Computed values

When NaLi5Sb2 (P3m1) is calculated with PET-OMat-S+D3(BJ) (machine-learned potential), the Hill shear modulus is 23.00 GPa, the Hill-averaged Young's modulus is 54.65 GPa, the elastic tensor component C11 is 72.48 GPa, the elastic tensor component C12 is 14.05 GPa, the elastic tensor component C13 is 6.00 GPa and the elastic tensor component C33 is 66.54 GPa.
We ran r²SCAN+D3(BJ) on t-selenium and found that its Hill shear modulus is 10.92 GPa, its Hill-averaged Young's modulus is 27.56 GPa, its elastic tensor component C11 is 20.71 GPa, its elastic tensor component C12 is 7.56 GPa and its elastic tensor component C13 is 19.76 GPa. In the lab, Se (P3221) shows a shear modulus of 6.46 GPa (gray), a Young's modulus of 23.4 GPa (trigonal, isotropic value calculated from elastic data), a C11 of 18.7 GPa (hexagonal, single crystal, 300 K), a C12 of 7.1 GPa (hexagonal, single crystal, 300 K) and a C13 of 20.2 GPa (at room temperature, on a single crystal).
We ran Stillinger-Weber (force field) on Hg5Se2Te3 (Cm) and found that its Hill shear modulus is 15.70 GPa and its Hill-averaged Young's modulus is 42.24 GPa.
When AlGaPSb (Pmm2) is calculated with PET-OMat-S+D3(BJ) (machine-learned potential), the Hill shear modulus is 36.24 GPa, the Hill-averaged Young's modulus is 91.61 GPa, the Poisson's ratio ν_H in the Hill approximation is 0.264, the theoretical Vickers hardness (H_v, empirical model) is 5.472 GPa, the longitudinal sound velocity v_l (polycrystalline) is 5.151 km s⁻¹ and the isotropic aggregate V_S is 2.917 km s⁻¹.